Co4CuAgAl2 (space group Cmmm), +4.5% biaxial strain in the (001) plane, other dimensions held / mBEEF / calculated band gap 0.00 eV
Co₃IrPt₈ (space group No. 12) / HISS / calculated band gap 0.00 eV
LuLiSTe (space group No. 166) / r2SCAN meta-GGA / calculated band gap 2.30 eV
K₃H₂Cl (space group No. 164) / HSE06 hybrid DFT / calculated band gap 4.81 eV
RuRhPtAl₃ (space group No. 38), -3% (001) biaxial strain / HSE12 / calculated band gap 0.00 eV
LiScAlBiO₆ (space group No. 146), uniaxial strain ∥ [1-100]: +3%, transverse dimensions constant / r2SCAN meta-GGA / calculated band gap 1.65 eV
SrMgNI (space group No. 187) / HSE06 hybrid DFT / calculated band gap 2.31 eV
TiMo₃CN (space group No. 44) / MS-B86bl / calculated band gap 0.00 eV
As₂SSe₂ (space group No. 166), -1.5% (0001) biaxial strain / HSE06+D3(BJ) / calculated band gap 0.78 eV; vs measured: unstrained As2SSe2 (amorphous): optical gap 1.62 eV (298 K, photon energy where absorption coefficient is about 8 cm-1, optical transmission)
Zr₂Ir₃Al₂ (space group No. 166), in the Zr₂Ir₃In₂ lattice / r²SCAN+rVV10+SOC / calculated band gap 0.00 eV
SrMg₄SO₄ (space group No. 12) / DFT-LDA / calculated band gap 1.83 eV
matlockite (PbFCl) (space group P4/nmm) / r²SCAN+SOC / calculated band gap 3.54 eV; vs measured: optical gap 4.59 eV (single crystal, transmission edge)
zinc-blende cadmium selenide / GW (G₀W₀@r²SCAN) / calculated band gap 1.54 eV; vs measured: band gap 1.67 eV (zincblende)
Ga₂Al₅P₄Sb₃ (space group No. 160), (11-20)-plane biaxial strain: +4.5%, cell clamped out of plane / DFT (PBEsol) / calculated band gap 0.00 eV
Li3PTeSe3 (space group Cm) / HSE06 hybrid DFT / calculated band gap 2.49 eV
AsP₃O₄F₄ (space group No. 1) / HSE06+D3(BJ) (remark: doubtful: it relaxed to a cell whose proportions differ from the given one's by over 8%) / calculated band gap 5.25 eV